compound & symmetry & system & measured & method & remark & result \\
\hline
SnZrAl₆ & Amm2 & - & - & PET-OMat-S (machine-learned potential) & - & volume 18.5 Å^3/atom \\
LiLaOSe & P4/nmm & - & - & LDA & - & calculated direct band gap 2.685 eV \\
TaBa₂RbO₅ & Immm & biaxially strained by +1.6% in the (010) plane & - & TASK & - & calculated direct band gap 4.499 eV \\
Y2Ag2Se3S & Cm & - & - & HSE & - & calculated band gap E_g 2.71 eV \\
MgScIrPb & F-43m & - & - & GGA-PBEsol & - & volume 18.2 Å^3/atom \\
Pt₅SiAs & P4/mmm & - & - & r²SCAN & - & enthalpy of formation -0.25 eV/atom \\
Cd₂NiRh & P4/mmm & - & - & HSE & - & Debye temperature from elastic constants 312.1 K \\
Ga₃InAs₂Sb₂ & Amm2 & at 2 gigapascals & - & optB88-vdW & - & calculated band gap E_g 0.00 eV \\
AgTi₂ & I4/mmm & -2% axial strain in the [100] direction & - & GAM & - & DOS near E_F (about ±0.2 eV) 0.858 states/eV per atom; average Fermi velocity 2.836 10⁵ m/s; energy difference ΔE with respect to the unstrained lattice 3.662 meV atom⁻¹; stress along the uniaxial loading direction (positive for tension) -2.357 GPa \\
Al₄W & I4/m & - & - & optB88-vdW & - & DOS near E_F (about ±0.2 eV) 0.509 states/eV per atom \\
Co₇Ti & Fm3̄m & - & - & GGA-PBEsol & - & DOS near E_F (about ±0.2 eV) 1.224 states/eV per atom; spin polarisation of the electronic states near the Fermi level -46.67 %; arithmetic mean of the Voigt and Reuss shear moduli 103.8 GPa; Hill-averaged Young's modulus 268.8 GPa; elastic modulus C11 296.5 GPa; elastic modulus C12 180.0 GPa \\
ordered Al₀.₅Ga₀.₅N & P4̄m2 & 4/4 SL & - & GGA-PBEsol & - & average κ_L at 300 K 94.42 W/mK; κ_lat ⊥ c at 300 K 114.9 W/mK; c-axis component of the lattice thermal conductivity tensor at 300 K 53.40 W/mK; isotropic average of the lattice thermal conductivity tensor at 300 K in the absence of isotopic disorder 102.8 W/mK \\
CuBS2 & I-42d & +2.25% biaxial strain in the (100) plane & unstrained CuBS2 (I-42d): band gap = 3.61 eV (powder, UV-Vis diffuse reflectance) & HSE & - & calculated direct band gap 2.956 eV \\
orthorhombic ZnSiN₂ & Pna2₁ & biaxially strained by +0.5% in the (001) plane & - & r²SCAN & - & maximum first-shell bond length around zinc 2.064 Å; relative change in the (001) interplanar spacing -0.231 % \\
GaCoMnTa & F4̄3m & - & - & GGA-PBEsol & - & unit-cell parameter a 5.871 Å; D_calc 11.96 g/cm3; avg. NN distance r_NN 2.542 Å; average distance from Ta to its 8 nearest neighbors 2.542 Å \\
BiMgRb & P4/nmm & biaxially strained by -1.5% in the (110) plane & - & TPSS & - & energy difference ΔE with respect to the unstrained lattice 2.105 meV atom⁻¹; mean in-plane stress (negative in compression) -0.626 GPa \\
Ga₃AlMg₂O₈ & R3̄m & applied [112̄0]–[11̄00] shear of +3% & - & r²SCAN & without LO-TO splitting & top zone-centre optical mode 718 cm^-1 \\
Sn₅SiP₆ & Cm & - & - & r2SCAN+rVV10 & - & highest zone-center phonon frequency of the computed cell 436.2 cm^-1; excess enthalpy over a mechanical mixture of R3m SnP and R3m SiP 18.35 meV atom⁻¹ \\
Ta2Pb & I4/mmm & -3.6% biaxial strain in the (110) plane & - & MS2 & - & volume 18.4 Å^3/atom \\
CuAu-type InCuS₂ & - & - & InCuS2 (I-42d): highest zone-centre phonon = 328 cm⁻¹ (infrared spectroscopy) & r²SCAN & without LO-TO splitting & top zone-centre optical mode 306 cm^-1 \\
Fe2P-type Pt2Ge & P-62m & - & - & AM05 & - & DOS near E_F (about ±0.4 eV) 0.243 states/eV per atom \\
Zn₂NbSi & P4/mmm & - & - & optB86b-vdW & - & volume 14.7 Å^3/atom \\
kesterite SnZnCu₂S₄ & - & - & volume = 20.02 Å³/atom (293 K, diffraction) & optB86b-vdW & - & volume 20.0 Å^3/atom \\
GaInSe₂I₂ & Cm & (010) plane strained biaxially by +1.5%, remaining dimensions unchanged & - & HSE06+D3(BJ) & - & lowest optical phonon frequency at Γ (imaginary shown as negative) 30.40 cm^-1 \\
Al₅PtNbTi & Pmm2 & - & - & GGA-PBEsol & - & DOS near E_F (about ±0.2 eV) 0.492 states/eV per atom; arithmetic mean of the Voigt and Reuss shear moduli 84.51 GPa; Hill-averaged Young's modulus 210.3 GPa; Poisson's ratio from the Hill-averaged bulk and shear moduli 0.244; polycrystalline longitudinal elastic wave velocity v_l 6.290 km s⁻¹; polycrystalline transverse sound velocity 3.659 km s⁻¹ \\
InGa2B2As5 & R3m & - & - & PET-MAD-S 1.6 (machine-learned potential) & - & bulk modulus K 77 GPa \\
Ir₃Ru & Fmmm & - & - & r²SCAN & - & calculated band gap E_g 0.00 eV \\
LiCsH₄N₂ & Pm & - & - & AFQMC & - & E_coh 3.097 eV/atom \\
BaO2 & Cmcm & - & BaO2 (I4/mmm): highest zone-centre phonon = 843 cm⁻¹ (powder, Raman) & GGA-PBEsol & without LO-TO splitting & top zone-centre optical mode 895 cm^-1 \\
PtNb₅ & Cmmm & - & - & HSE & without LO-TO splitting & top zone-centre optical mode 246 cm^-1 \\
AlP & P42/mnm & +1.5% biaxial strain in the (100) plane & - & r²SCAN & without LO-TO splitting & top zone-centre optical mode 454 cm^-1 \\
AlCu₂Nb & P6₃/mmc & - & - & SevenNet-0 (machine-learned potential) & - & bulk modulus K 154 GPa \\